Q: What does DFT-PBEsol give for tetragonal AuInTe₂ (I-42m, tetragonal)?
A: The cell volume per atom is 33.0 Å³/atom.

Task: estimate the DFT-HSE06 result for tetragonal Ta₂Si (I4/mcm, tetragonal).
Answer: cell volume per atom 16.0 Å³/atom

Q: What does PET-OMat-S (machine-learned potential) give for monoclinic K₂ThSnSeS₃ (Pm, monoclinic)?
A: The cell volume per atom is 29.5 Å³/atom.

Task: estimate the r2SCAN+rVV10 result for orthorhombic B₄P₃N (Imm2, orthorhombic).
Answer: cell volume per atom 14.7 Å³/atom

Q: What does DFT-r2SCAN give for tetragonal MgCdSc₈Zr₂ (I4/mmm, tetragonal) (-0.8% biaxial strain in the (110) plane)?
A: The cell volume per atom is 23.5 Å³/atom.

When unstrained GdScO3 (Pnma) is measured, the volume is 12.47 Å³/atom (diffraction).
Task: estimate the DFT-HSE06 result for perovskite GdScO₃ (-3% uniaxial strain along [001]).
Answer: cell volume per atom 12.4 Å³/atom

Task: estimate the r2SCAN+SOC result for cubic Nb₆PtAl (Pm-3, cubic).
Answer: cell volume per atom 17.3 Å³/atom

Q: What does SevenNet-l3i5 (machine-learned potential) give for monoclinic Rb₂KPdCl₅F (Cm, monoclinic)?
A: The cell volume per atom is 28.6 Å³/atom.

Q: What does MACE-MPA-0 (machine-learned potential) give for trigonal InGa₅As₆ (P31m, trigonal) (+1.5% uniaxial strain along [11-20])?
A: The cell volume per atom is 24.9 Å³/atom.

Task: estimate the DFT-r2SCAN result for rhombohedral Li₃AuSe₂ (R-3c, rhombohedral).
Answer: cell volume per atom 19.6 Å³/atom

Q: What does DFT-r2SCAN give for rhombohedral InGa₄P₃Sb₂ (R3m, rhombohedral) (-1.5% biaxial strain in the (0001) plane)?
A: The cell volume per atom is 24.1 Å³/atom.

Experiment gives Ta2Se (P4/nmm) a volume of 18.67 Å³/atom (diffraction).
Q: What does HSE06+D3(BJ) give for tetragonal Ta₂Se (P4/nmm, tetragonal)?
A: The cell volume per atom is 17.2 Å³/atom.